Ga1 Mn1 Ni3 in No. 38 / r²SCAN / shear modulus of elasticity 81 GPa / elastic modulus 211 GPa
Ga1 Ni2 Pu1 in No. 194 / r2SCAN+rVV10 / bulk modulus K 101 GPa
Cd1 N2 Si1 in No. 33 / G₀W₀@r2SCAN / one-shot GW band gap 3.09 eV
Al16 Os7 Sc6(100) slab in No. 225 / r²SCAN (remark: on the second side of (100), next to Os and Sc) / dissociative chemisorption energy of CH4 with fragments on neighbouring sites at the r²SCAN level -0.43 eV
CuAlOS in P21/c / HSE / computed smallest valence-to-conduction band separation at the same k-point 2.35 eV
Fe8Al in I4/mmm, (100) surface / r²SCAN / surface energy per unit area 2.26 J m⁻²
α-BaZn2As2 in No. 62 / a search for surface states (r2SCAN+rVV10) (remark: may differ on a face or cut of like energy) / computed intrusion of empty surface bands into the bulk gap 0.04 eV / computed extent of occupied surface states into the band gap 0.00 eV / computed total extent of surface states into the band gap 0.04 eV
Cu2O in Pn-3m, no spin / r2SCAN+U / calculated density 6.21 g/cm³; vs experimental value: Cu2O (cubic, Pn-3m): density 6 g/cm³ (298 K)
Pt3 S8 Ta2 in No. 55 / r2SCAN+rVV10 / formation energy per atom -0.86 eV/atom
Hg2CdS3 in Cc / r2SCAN+rVV10 / formation energy per atom -0.39 eV/atom
As2 In2 Se1 Zn1(100) slab in No. 44 / r²SCAN (remark: on (100), N next to In, H to As) / ΔE‡_diss from NH3(g) (r²SCAN) 0.28 eV / DFT-r2SCAN reaction barrier for NH3 dissociation from the adsorbed molecular precursor 1.37 eV / transition-state energy E_TS for dissociative adsorption of NH3 (r²SCAN) 0.279 eV / dissociative chemisorption energy of NH3 with fragments on neighbouring sites at the r²SCAN level 0.02 eV
C6 F12 Te2(10-2) slab in No. 14 / r2SCAN+rVV10 / surface energy per unit area 0.11 J m⁻²
B2 Pd13 in No. 2 / RPBE / DFT-RPBE adsorption energy E_ads of H -0.36 eV
K2ZnTe2 in Ibam / HSE / computed smallest valence-to-conduction band separation at the same k-point 2.95 eV / computed band gap in the presence of spin-orbit coupling 2.67 eV / calculated density 3.65 g/cm³ / formation energy ΔE_cp relative to the most competing phases -44 meV/atom; vs experimental value: band gap 3.0 eV (powder, optical)
Mg4 Se3 Te1 in No. 215 / r2SCAN+rVV10 / calculated density 3.45 g/cm³ / formation energy ΔE_cp relative to the most competing phases 35 meV/atom / cohesive energy of the solid 3.56 eV/atom
O4 Te1 Zn1 in No. 13 / HSE / computed smallest valence-to-conduction band separation at the same k-point 3.03 eV
PtGa15Sn8O32 in P1 / HSE / computed bandgap 1.61 eV
Al3 Gd2 Si4 in No. 64 / r²SCAN / calculated density 5.10 g/cm³ / formation energy ΔE_cp relative to the most competing phases 68 meV/atom / cohesive energy of the solid 4.55 eV/atom / DOS(E_F) 0.32 per eV per atom
Sc5Si2Te2 in Cmce / r²SCAN / maximum local magnetic moment 0.39 μB / magnetisation μ_0M 0.12 T / magnitude of the spin polarization at the Fermi level 6 %
Cd2 Cu1 Ga1 Te4(102) slab in No. 121 / the study of adsorption in HSE06+D4 (starting from r2SCAN+rVV10's structures) / adsorption energy ΔE_O calculated with HSE06+D4 1.58 eV / adsorption energy ΔE_S calculated with HSE06+D4 0.40 eV / HSE06+D4 adsorption energy difference (O minus S) 1.183 eV
Sb1 Ti6 Zn1(110) slab in No. 200 / r²SCAN / surface energy per unit area 1.80 J m⁻²
CaLa2PtO6 in P21/c, (11-1) surface / r2SCAN+rVV10 (remark: may be polar) / surface energy per unit area 1.63 J m⁻²
Cu2 O8 Sr5 in No. 139 / r²SCAN / bulk modulus K 107 GPa
Li2VSiO5 in P4/nmm / HSE06 (on a learned potential's structures, which DFT didn't relax again where its forces were small, with any size correction from that potential's own relaxations, and in HSE06's lattice) (remark: here with no correction for the supercell's size) / copper interstitial migration energy along the most favorable pathway (HSE06) 0.421 eV
Cu1 Rh2 Zr1 in No. 123 / r²SCAN / 300 K resistivity of 8-nm-wide square nanowires calculated with the r²SCAN functional 24.4 uOhm cm
Ga3 N20 O56 Ru1(10-1) slab in No. 5 / r2SCAN+rVV10 (remark: may be polar) / surface energy per unit area 0.25 J m⁻²
Rh48 Si1 W23 in No. 6 / GGA-PBEsol / bulk modulus K 316 GPa
Ga2 Ge1 O6 Zn1 in No. 146 / r2SCAN (on a learned potential's structures, which DFT didn't relax again where its forces were small, with any size correction from that potential's own relaxations) / migration barrier E_m for 3D O diffusion by the vacancy mechanism 1.66 eV
Co5Ir2 in C2/m, (20-1) surface / r²SCAN / surface energy per unit area 2.42 J m⁻²
Al1 Be1 In1 Te4(100) slab in No. 82, against: ZnTe / HSE06, as a correction to r2SCAN+rVV10 / HSE06-calculated ionization energy (IE) 6.21 eV / depth of the HSE06 conduction band minimum below the vacuum level 4.46 eV
Nb7Ni6 in R-3m / r²SCAN / formation energy per atom -0.21 eV/atom
SiSe in Pnma, (100) surface / r2SCAN+D4 / surface energy per unit area 0.39 J m⁻²